{"compound": "ordered Sn0.5Si0.125Ge0.375", "space_group": "P3m1", "method": "DFT-r2SCAN", "cell volume per atom [Å^3/atom]": 28.4}
{"compound": "AlGaNSb", "space_group": "Pc", "method": "DFT-PBE", "cell volume per atom [Å^3/atom]": 18.7}
{"compound": "Ta2InSnS4", "space_group": "P-6m2", "method": "PET-MAD-S 1.6 (machine-learned potential)", "cell volume per atom [Å^3/atom]": 21.0}
{"compound": "Na2Ni3VO8", "space_group": "Pc", "method": "PBE+U", "cell volume per atom [Å^3/atom]": 11.9}
{"compound": "Na3AsS4", "space_group": "P-421c", "system": "+1.2% biaxial strain in the (100) plane", "method": "MACE-MPA-0 (machine-learned potential)", "cell volume per atom [Å^3/atom]": 23.1}
{"compound": "SnGe2SiO8", "space_group": "C2/m", "system": "(001)-plane biaxial strain: +1%", "method": "DFT-PBEsol", "cell volume per atom [Å^3/atom]": 9.7}
{"compound": "tetragonal SrHfO3", "space_group": "I4/mcm", "method": "MACE-MPA-0 (machine-learned potential)", "cell volume per atom [Å^3/atom]": 13.9}
{"compound": "Ta3MoVC5", "space_group": "R3m", "system": "(11-20)-plane biaxial strain: +0.5%", "method": "PET-OMAD-S (machine-learned potential)", "cell volume per atom [Å^3/atom]": 10.4}
{"compound": "SrBiFeMnO6", "space_group": "R3", "system": "-3% uniaxial deformation along [0001]", "method": "PET-OMat-S (machine-learned potential)", "cell volume per atom [Å^3/atom]": 11.9}
{"compound": "Sr2TaSnO6", "space_group": "P4/mmm", "system": "pressurized to 5 GPa", "method": "DFT-PBEsol", "cell volume per atom [Å^3/atom]": 13.2}
{"compound": "ZrGeSi2O8", "space_group": "C2", "method": "DFT-r2SCAN", "cell volume per atom [Å^3/atom]": 16.3}
{"compound": "MnP-type VAs", "system": "(010)-plane biaxial strain: +3%", "method": "MACE-MPA-0 (machine-learned potential)", "cell volume per atom [Å^3/atom]": 15.8}
{"compound": "KTaO3", "space_group": "Cmcm", "method": "DFT-PBE", "cell volume per atom [Å^3/atom]": 20.5, "observed": "KTaO3 (Pm-3m): volume 12.69 Å³/atom (298 K, diffraction)"}
{"compound": "LaPb2TaO6", "space_group": "Fm-3m", "method": "DFT-PBEsol", "cell volume per atom [Å^3/atom]": 15.8}
{"compound": "PdCoGe2", "space_group": "Pmm2", "method": "DFT-PBEsol", "cell volume per atom [Å^3/atom]": 13.8}
{"compound": "GaN", "space_group": "P63/mmc", "method": "PBE+D3", "cell volume per atom [Å^3/atom]": 9.9, "observed": "GaN (P63mc): volume 11.52 Å³/atom (diffraction)"}